{"compound": "trigonal Li2Sn2Te3", "space_group": "No. 164", "method": "r2SCAN meta-GGA", "G-modulus [GPa]": 21, "Young's modulus E [GPa]": 52}
{"compound": "Na2BaBi3TcO13", "space_group": "R3", "system": "(0001) surface", "method": "HSE06, as a correction to r2SCAN+rVV10", "ionization energy I from DFT-HSE06 [eV]": 7.00, "HSE06 electron affinity of the most stable surface [eV]": 4.88}
{"compound": "CuI", "space_group": "P-3m1", "method": "HSE06+D3", "V/N [Å^3/atom]": 25.3, "measured": "CuI (F-43m): volume 29.08 Å³/atom (diffraction)"}
{"compound": "LiRu2Cu", "space_group": "P-3m1", "method": "r2SCAN+rVV10", "B_0 [GPa]": 128}
{"compound": "(331)-oriented cubic LiFeIr2 surface", "space_group": "No. 225", "method": "r2SCAN meta-GGA", "surface energy σ [J/m^2]": 2.29}
{"compound": "tetragonal NiPd5", "space_group": "No. 123", "system": "H at an interstitial site", "method": "r2SCAN meta-GGA", "binding energy for single-H insertion [eV]": 0.09, "change in cell volume induced by one extra hydrogen atom [Å^3]": 4.9, "change in total cell magnetisation on addition of one hydrogen atom [Bohr magnetons]": -0.99, "net moment loss −ΔM on addition of one H atom [Bohr magnetons]": 0.99}
{"compound": "Tc3Ge2As", "space_group": "Pnma", "method": "r2SCAN+rVV10", "ρ_calc [g cm⁻³]": 9.44, "formation energy with respect to competing phases [meV atom⁻¹]": 73, "DOS(E_F) [per eV per atom]": 0.84}
{"compound": "trigonal TiSi2N4", "space_group": "No. 164", "method": "r2SCAN meta-GGA", "calculated bandgap energy [eV]": 0.90}
{"compound": "triclinic W7S30", "space_group": "No. 1", "method": "HSE06+D3", "formation energy per atom [eV per atom]": -0.47}
{"compound": "monoclinic Mg2SnSe3", "space_group": "No. 15", "method": "DD-r2SCANH with spin-orbit coupling", "smallest vertical gap relative to the band gap E_g, both from DD-r2SCANH [eV]": 0.35}
{"compound": "tetragonal La7Ni16", "space_group": "No. 121", "method": "r2SCAN meta-GGA", "formation energy per atom [eV per atom]": -0.28}
{"compound": "(116)-oriented tetragonal ordered In0.5Al0.5Bi surface", "space_group": "No. 122", "method": "r2SCAN+rVV10", "surface energy σ [J/m^2]": 0.55}